Ruddlesden-Popper Ba2SnO4 in I4/mmm by LDA → calculated direct gap Eg,dir 3.080 eV
InAl2BN4 in #111, +2% strain applied along the [001] axis by GLLB-SC → hole effective mass (harmonic mean over directions) 0.617 m₀
wurtzite zinc monosulfide, initial structure: wurtzite by PBEsol → bulk modulus B 79 GPa; vs measured: bulk modulus 80 GPa (energy-dispersive x-ray diffraction in a diamond anvil cell)
ordered Cs0.75Li0.25F in #221 by PET-OMAD-S (machine-learned potential) (remark: doubtful: the cell and its end members may not have kept one structure) → ΔE_mix vs. Fm-3m LiF and Fm-3m CsF 270.4 meV per atom
ordered AlAs0.5Sb0.5 in #115, (001) biaxial strain, ε∥ = +2%, ε⊥ = 0 by PBEsol → energy relative to the unstrained structure 8.537 meV per atom, average of the two in-plane principal stresses (tension taken as positive) 2.543 GPa
CsO3Cl in R3m by B3LYP → calculated VBM–CBM gap 7.35 eV
fcc elemental rhodium by rSCAN → density of states within about 0.4 eV of the Fermi energy 1.306 states/eV per atom
B4P3N in P-43m by PBE → hole effective mass (harmonic mean over directions) 0.279 m₀, Hill shear modulus 182.2 GPa, polycrystalline Young's modulus (Hill) 412.2 GPa, maximum zone-centre phonon frequency ω_max of the modelled cell 861.8 1/cm, ΔE_mix vs. F-43m BP and F-43m BN 342.1 meV per atom, Poisson's ratio (Voigt–Reuss–Hill average) 0.132